At the DFT-LDA level, Ra2YSbO6 [Immm, no. 71] (with the lattice vectors of Ra2YBiO6) shows a calculated energy band gap of 3.00 eV.

At the GGA-PBEsol level, LiMg2Hf3Ir6 [Immm, no. 71] shows a V/N of 15.5 Å³ per atom.

At the DFT-LDA level, LiYPdSn [F-43m] shows a V/N of 17.8 Å³ per atom.

At the r²SCAN level, V4WRu [Cmmm, no. 65] shows a cell parameter a of 4.245 Å, a unit-cell edge length b of 9.041 Å, a cell length c of 4.248 Å, a density of 9.954 g/cm^3 and a ⟨d_NN⟩ of 2.597 Å.

According to GGA-PBEsol, CrTiAs2 [P-3m1, no. 164] has a formation enthalpy of -0.57 eV/atom.

At the GGA-PBEsol level, In6PAs5 [C222] shows a compression modulus of 57 GPa.

At the HISS+SOC level, In6AlAs6Sb [R3m, no. 160] (remark: doubtful: so small a gap may close between the k-points) shows a calculated energy band gap of 0.05 eV.

According to r²SCAN, HfNbRu2N4 [P3m1, no. 156] has a V/N of 12.5 Å³ per atom.

According to HSE06+D3, HfAs2O6F2 [P-3m1, no. 164] has a lowest optical phonon frequency at Γ (imaginary shown as negative) of -41.19 cm^-1.

At the HSE level, Ta10ZrV [C2/m, no. 12] shows a V/N of 18.1 Å³ per atom.

At the CAM-B3LYP+SOC level, KBrF2 [P63/mmc, no. 194] shows a calculated energy band gap of 7.32 eV.

At the MGGAC level, LuMoO4Br [P-1, no. 2] (uniaxial ε_[001] = +1.6%, ε_⊥ = 0) shows a calculated energy band gap of 2.75 eV.

According to r²SCAN, wurtzite GaN [P63mc] (-1.2% uniaxial strain along [11-20]) has a V/N of 11.4 Å³ per atom. Experimentally, unstrained GaN (P63mc) has a volume of 11.52 Å³/atom (diffraction).

At the GGA-PBEsol level, B19 TiAu [Pmma, no. 51] (remark: doubtful: the average over energy may be far from the value at the Fermi level itself, and can even change the other way) shows a density of states within about 0.2 eV of the Fermi energy of 0.970 states/eV per atom.

According to PET-OMAD-S (machine-learned potential), Sc2RuCo [Fm-3m, no. 225] has a G_VRH of 60.94 GPa, a modulus of elasticity (Hill average) of 158.6 GPa, a stiffness matrix element C11 of 240.5 GPa, a stiffness matrix element C12 of 79.50 GPa, a stiffness matrix element C44 of 50.53 GPa and a Hill-averaged Poisson ratio of 0.301.

At the r²SCAN level, MgNi2P2 [Fmmm, no. 69] shows a density of states within about 0.4 eV of the Fermi energy of 0.410 states/eV per atom.

At the r²SCAN level, La2Ag2O5 [C2/m, no. 12] (-3% (100) biaxial strain) (remark: doubtful) shows an elastic strain energy of 19.33 meV per atom.

According to vdW-DF3-opt1, AlIn2GaO6 [P-6m2, no. 187] has a hole effective mass m_h* harmonically averaged over directions of 1.812 m₀.

At the B3PW91 level, Ba3SrAg4Se6 [Cm, no. 8] (-1% (100) biaxial strain) shows a calculated direct band gap of 2.320 eV.

According to GGA-PBEsol, BaSrCu2Zn2 [P-3m1, no. 164] has a ρ × λ parallel to the c axis of 24.73 10⁻¹⁶ Ω m², a Hill-averaged Poisson ratio of 0.358, a v_L (polycrystal) of 3.264 km/s, an aggregate shear-wave velocity V_S of 1.534 km/s and a Debye characteristic temperature from elastic data of 178.6 K.

At the r2SCAN+D3(BJ) level, BaMgS2O8 [R-3, no. 148] shows a formation enthalpy of -2.34 eV/atom.

According to r²SCAN, LaScOs [P4/nmm, no. 129] has a 300 K lattice-scattering resistivity in the basal plane of 52.02 μΩ·cm, a phonon contribution to the c-axis resistivity at 300 K of 36.59 μΩ·cm, an electron-phonon mass enhancement parameter λ of 0.367 and a 300 K electron mean free path of 4.886 nm.

According to r2SCAN+D3(BJ)-ATM, Re3S5Se [P3m1, no. 156] has a density of states within about 0.2 eV of the Fermi energy of 0.875 states/eV per atom.

According to r²SCAN, BeZn3SeTe3 [R3m, no. 160] has a V/N of 25.8 Å³ per atom.

According to r²SCAN, hexagonal Ga2S3 [P61] (+2% biaxial strain in the (0001) plane) (remark: doubtful: two programs disagree under PBEsol) has a ⟨d_NN⟩ of 2.251 Å and a distance from gallium to the closest atom in its first coordination shell of 2.209 Å.

At the HSE level, MoNb4N5 [P-6m2] shows a V/N of 10.5 Å³ per atom.

At the MS-PBEl level, LuZrZnCd [I4/mmm, no. 139] shows a formation enthalpy of -0.24 eV/atom.

According to r²SCAN, Mg2STe [R3m] (remark: without LO-TO splitting) has a top zone-centre optical mode of 349 cm^-1.

According to r²SCAN, WTaGe2Si2 [Cm, no. 8] has an electron-phonon mass enhancement parameter λ of 0.256 and a 300 K electron mean free path of 12.27 nm.

According to DFT-LDA, L12 ZrAl3 [Pm-3m] (at 12 GPa) (remark: without LO-TO splitting) has a top zone-centre optical mode of 385 cm^-1.

At the HSE level, TiWCu [P4/nmm, no. 129] (+3.6% (110) biaxial strain) shows a density of states within about 0.2 eV of the Fermi energy of 0.405 states/eV per atom.

According to GGA-PBEsol, ordered Ba0.5Sr0.5Mg [P4/mmm, no. 123] has a cell parameter a of 5.969 Å, a cell length c of 4.167 Å, a density of 3.059 g/cm^3 and a ⟨d_NN⟩ of 3.640 Å.